Within AM05, ClI5K2Na4 (C2/m, no. 12) is found to have a m_h* (harmonic average over directions) of 0.997 m_0.

Within r2SCAN meta-GGA, AgBa2MoO6 (C2/m, no. 12) is found to have an E_form of -2.29 eV atom⁻¹.

Within DFT-LDA, CuZr2Sb3 (P-4m2) (+2% biaxial strain in the (001) plane) is found to have a density of states within about 0.2 eV of the Fermi energy of 0.562 states/eV per atom, an E_strained − E_unstrained of 9.076 meV atom⁻¹ and a ⟨σ_∥⟩ (tension positive) of 3.489 GPa.

Within HSE06 hybrid DFT, WZ AsIn (+2.25% shear, axes [0001] and [1-100]) is found to have a theoretical electronic band gap of 0.44 eV. In experiments on AsIn (wurtzite, P63mc), the band gap is 0.44 eV (nanostructure, 300 K, polarized photocurrent spectroscopy).

Au4CaIn2 (I4/mmm, no. 139) (-2% (100) biaxial strain) was studied in HSE06 hybrid DFT, where its theoretical electronic band gap equals 0.00 eV.

Within r²SCAN+SOC, Au2Sc3Sn2Zn2 (Cm, no. 8) is found to have a volume per atom of 19.6 Å^3/atom.

Within DFT (PBEsol), Na3LiSe4 (Amm2) (remark: doubtful) is found to have an electron effective mass m* of 0.53 m_0.

Al2MoRh3 (P4/mmm, no. 123) was studied in MACE-MPA-0 (machine-learned potential), where its E_form equals -0.76 eV atom⁻¹.

bcc Ta (+2.25% shear, axes [001] and [110]) was studied in vdW-DF2, where its density of states within about 0.2 eV of the Fermi energy equals 1.484 states/eV per atom, its Fermi velocity averaged over the Fermi surface equals 5.496 10⁵ m/s, its E_strained − E_unstrained equals 1.772 meV atom⁻¹ and its shear stress τ equals 1.367 GPa.

Within r²SCAN+rVV10, Ge3SSe3Te2 (P3m1, no. 156) is found to have a density of states within about 0.2 eV of the Fermi energy of 0.425 states/eV per atom.

Within SCAN, ZrFeRhGa (F-43m) is found to have an E_form of -0.63 eV atom⁻¹.

Within DFT (PBEsol), CoNi5PdPt (P4/mmm, no. 123) (uniaxially strained by -1% along [110]) is found to have a volume per atom of 11.6 Å^3/atom.

Within HSE06 hybrid DFT, Bi2P2Ti3Zr (P-6m2, no. 187) (at 5 gigapascals) is found to have a volume per atom of 18.5 Å^3/atom.

Within r2SCAN meta-GGA, Bi2MgSi (P4/mmm, no. 123) is found to have a density of states within about 0.2 eV of the Fermi energy of 0.492 states/eV per atom and a Fermi velocity averaged over the Fermi surface of 9.337 10⁵ m/s.

AgNi2S4V (P-42m, no. 111) (+2% (001) biaxial strain) was studied in rev-vdW-DF2+SOC, where its theoretical electronic band gap equals 0.00 eV.

InLuSr2Te4 (P2/m, no. 10) (at 1 gigapascals) was studied in r2SCAN meta-GGA, where its reflectivity at 589 nm equals 30.72 %, its n at 589 nm equals 3.399, its extinction coefficient at 589 nm equals 0.521, its n at 193 nm equals 1.191 and its extinction coefficient at 193 nm equals 2.149.